Computed values

HSE06 hybrid DFT gives a neutral Fe monovacancy (V_Fe) in BaFe₂F₈ (space group C2, No. 5) (33-atom host supercell) a theoretical largest gap near E_F of 1.667 eV, a theoretical HOMO-LUMO gap of 1.667 eV, a total spin magnetic moment of the cell of 2 Bohr magnetons and a largest local magnetic moment (spin contribution) of 4.176 Bohr magnetons. HSE12s predicts that β-tellurium trioxide has a theoretical largest gap near E_F of 3.121 eV and a theoretical HOMO-LUMO gap of 3.121 eV. Experiment gives it a band gap of 3.25 eV (VF3-type rhombohedral (phase I, beta-TeO3), powder). evGW0@r2SCAN gives SnSi5Ge6 (space group P2) a theoretical largest gap near E_F of 0.720 eV and a theoretical HOMO-LUMO gap of 0.720 eV. HSE06 hybrid DFT predicts that MgCd₂ZnTe₄ (space group Pmm2, No. 25) has a theoretical largest gap near E_F of 2.077 eV and a theoretical HOMO-LUMO gap of 2.077 eV. r2SCAN+D3(BJ)-ATM predicts that substitutional Bi on the Zn site (Bi_Zn) (site 1 of 3) in Hg₂Zn₅Te₇ (space group I4̄m2, No. 119) (1 of 10 replaced) has a theoretical largest gap near E_F of 0.710 eV and a theoretical HOMO-LUMO gap of 0.000 eV. DFT (PBEsol) gives In₃Ga₂Al₃P₈ (space group Pm, No. 6) a theoretical largest gap near E_F of 1.193 eV and a theoretical HOMO-LUMO gap of 1.193 eV. TM predicts that substitutional Bi on the As site (Bi_As) in InAsS₃ (space group Pnma, No. 62) (1 of 8 replaced) has a theoretical largest gap near E_F of 0.918 eV and a theoretical HOMO-LUMO gap of 0.918 eV. DD-r2SCANH predicts that substitutional F on the O site (F_O) (site 2 of 4) in CaTiGe₂O₇ (space group C2, No. 5) (1 of 21 replaced) (remark: doubtful: the result may owe much to the strain of another method's geometry) has a theoretical largest gap near E_F of 3.497 eV and a theoretical HOMO-LUMO gap of 1.859 eV.